DFT results

At the r2SCAN meta-GGA level, half-Heusler TiPdSn shows a mean atomic volume of 19.6 Å^3/atom.
At the DFT (PBEsol) level, the (001) surface of orthorhombic PtSi (space group Pnma) (8.9 Å film) shows an electronic DOS in a window of about ±0.2 eV centered on the Fermi energy of 0.384 states/eV per atom.
According to DFT (PBE), the (010) surface of Ni2GeSi (space group P21/m) (3.4 Å film) has a mean nearest-neighbour distance of 2.262 Å, a film thickness t from the outermost nuclear positions of 3.106 Å and a shortest interatomic distance d_min of 2.221 Å.
According to DFT (PBEsol), PbSnSSe (space group R3m) has a lowest ω_opt(Γ) (< 0 if imaginary) of 51.81 cm⁻¹.
At the DFT (PBEsol) level, the monoclinic CoPdGe2 (100) surface (space group P2_1, monoclinic) (14.3 Å film) shows a surface formation energy of 1.16 J/m^2.
According to MACE-MPA-0 (machine-learned potential), Li_Cu in tetragonal cupric oxide (space group P4_2/mmc, tetragonal) (1 in 16) has a substitutional energy of -2.08 eV.
At the r2SCAN meta-GGA level, a neutral C vacancy (next to 4 Hf and 2 Ti) in TiHfCN (space group I-4m2) (32-atom cell, from the pure elements) shows a formation energy of 2.21 eV.
At the PBE+D3(BJ) level, a neutral F interstitial in Cu2O (space group Pn-3m) (24-atom cell, O-rich) (remark: doubtful: it includes the strain energy of another functional's geometry) shows a formation energy of -1.69 eV.
According to PET-OMat-S (machine-learned potential), the monoclinic NbMoAs4 (100) surface (space group C2/m, monoclinic) (16.8 Å film) has a surface formation energy of 0.15 J/m^2.
At the PET-MAD-S 1.6 (machine-learned potential) level, In8N2SbPAs4 (space group P1) shows a G_VRH of 25.96 GPa, a Hill-averaged Young's modulus of 68.58 GPa, a maximum phonon frequency at Γ (simulation cell) of 464.8 cm⁻¹ and a formation energy referenced to the Cm phases of In4NPAs2 and In4NSbAs2 of 4.876 meV/atom.
According to DFT (PBE), the orthorhombic Ti2HfCN2 (010) surface (space group Immm, orthorhombic) (4.4 Å film) has a surface formation energy of 1.47 J/m^2.
According to MACE-MPA-0 (machine-learned potential), C substituting for N (site 4 of 4) in GeSi2N4 (space group R3m) (1 in 16) has a substitutional energy of 2.71 eV.
According to DFT (PBE), Al_Si (next to 4 Si) in tetragonal Si3C (space group P-4m2, tetragonal) (8.33% Al) has an electronic DOS in a window of about ±0.4 eV centered on the Fermi energy of 0.205 states/eV per atom.
According to DFT-LDA, a freestanding sheet of MoSTe has a hole effective mass mh* harmonically averaged over directions of 4.029 mₑ.
According to DFT (PBEsol), the (0001) surface of Mo3InSe3 (space group P63/m) (4.5 Å film) has an electron work function of 4.63 eV.
At the DFT (PBE) level, Zn_Cd (q = 0) in trigonal MgCdZnTe3 (space group P3m1, trigonal) (24-atom cell) shows a calculated widest gap in the density of states around EF of 0.995 eV and a calculated electronic gap between occupied and empty levels of 0.995 eV.
At the PBE+D3(BJ) level, trigonal selenium (space group P3_121, trigonal) shows a mean atomic volume of 24.2 Å^3/atom. In experiments on it, the volume is 27.26 Å³/atom (diffraction).
According to DFT (PBEsol), the (110) surface of PtNiGa2 (space group P4/mmm) (4.2 Å film) has a surface formation energy of 1.05 J/m^2.
According to rSCAN, Li_Fe in orthorhombic Cu2FeGeS4 (space group Fmm2, orthorhombic) (1 in 4) (remark: doubtful: the moment doesn't fit the electron count, so bands are partly filled on this k-mesh) has a total magnetization of the cell of 3.425 Bohr magnetons and a largest local spin magnetic moment μ_spin of 3.356 Bohr magnetons.
At the DFT (PBE) level, the orthorhombic IrPdSi2 (100) surface (space group Pmn2_1, orthorhombic) (8.7 Å film) shows an electron work function of 4.80 eV.
At the DFT (PBEsol) level, LaCu2In (space group Fm-3m) shows a ΔEf of -0.26 eV/atom.
At the DFT (PBEsol) level, the orthorhombic PtSn4 (001) surface (space group Ccce, orthorhombic) (12.8 Å film) shows an electron work function of 4.31 eV. Measurements on PtSn4 (orthorhombic PtSn4, Ccce) find a work function of 4.7 eV (film, (010) face, photoemission secondary electron cut-off).
At the SevenNet-l3i5 (machine-learned potential) level, cubic ordered Hf0.75Zr0.25N (space group Pm-3m, cubic) shows a ΔEf of -1.77 eV/atom.
According to DFT (PBEsol), the monoclinic ordered Zr0.5Ti0.5GeSi (100) surface (space group C2, monoclinic) (4.4 Å film) has an electron work function of 4.17 eV.